First-principles data

crystal	space group	case	observed	method	remark	result
Pb$_2$OClF	Cmme	-	-	r2SCAN	-	formation energy -1.8 eV/atom
MgZnTiO$_4$	Imma	-	-	r2SCAN	-	theoretical least direct gap 2.64 eV
Ta$_2$BeSi	Amm2	wavelength: 633, thickness: 10	-	PBEsol, for the best-conducting or the mean polarisation	above a zero of ε1 at 0.85 eV that is too damped to count	energy of the lowest plasmon for the best-conducting or the mean polarisation 20.53 eV
Cu$_8$Sn	I4/mmm	-	-	r2SCAN	-	share of sunlight that a flat surface absorbs 20 %; plasmonic quality −ε1/ε2 at 633 nm 2.31; reflectance at 633 nm 81 %; share of daylight that a film 10 nm thick passes 45 %
Zr$_2$PdH$_2$	I4/mmm	-	-	isotropic Eliashberg theory in PBEsol	-	superconducting temperature by isotropic Eliashberg theory 2.3 K
HgTaS$_2$	P6$_3$/mmc	-	-	r2SCAN	-	density 8.19 g/cm³; energy above competing phases 33 meV/atom; cohesive energy 4.47 eV/atom; states at Fermi level 0.54 per eV per atom
Na$_2$MgSiS$_4$	C2	-	-	r2SCAN	-	volume 23 Å³/atom
3R-tungsten disulfide	-	-	-	r2SCAN+rVV10	-	net magnetic moment 0.0 μB/atom
BaSbO$_3$	P$\bar{1}$	-	BaSbO3 (breathing-distorted cubic perovskite, Fm-3m): smallest direct gap = 2.54 eV (powder, 300 K, diffuse reflectance spectroscopy)	r2SCAN	-	theoretical band gap 1.7 eV
SrCuTeF	P4/nmm	-	-	r2SCAN+rVV10	-	formation energy -2.1 eV/atom
MoReAl2Ge2	P4mm	-	-	PBEsol with the coupling to phonons	-	Sommerfeld coefficient γ 5.15 mJ/(mol K²)
Li$_2$GeSe$_3$	Cmc2$_1$	-	-	r2SCAN	-	theoretical band gap 0.9 eV
Li$_2$Zn$_2$SiTe$_5$	C2	-	-	r2SCAN	-	volume 29 Å³/atom
InTa$_2$S$_4$	Imm2	-	-	r2SCAN	-	net magnetic moment 0.0 μB/atom
alpha-lithium gallate	-	-	LiGaO2 (Pna21): static permittivity = 8.5 (for longitudinal-wave transducer element)	r2SCAN	-	static dielectric constant 15
perovskite-type LuRh$_3$B	-	-	-	r2SCAN+rVV10	the magnetic order is undecided	largest atomic moment 0.14 μB; magnetisation 0.07 T; size of the spin polarisation at Fermi level 6 %; lead of parallel spins over the best other order 2 meV per magnetic atom